crystal & space group & system & method & remark & highest Γ-point phonon frequency [1/cm] & experiment \\
\hline
wurtzite ZnS & P6$_3$mc & from an initial WZ structure & GGA-PBEsol & without LO-TO splitting & 337 & ZnS (F-43m): highest zone-centre phonon 277.5 cm⁻¹ (16 K, Raman scattering) \\
HfNb & P21/m & - & vdW-DF & without LO-TO splitting & 177 & - \\
Sc4AlN5 & Immm & - & GGA-PBEsol & without LO-TO splitting & 690 & - \\
Pt$_2$Ru$_2$GeSi$_3$ & Pm & - & SevenNet-0 (machine-learned potential) & without LO-TO splitting & 353 & - \\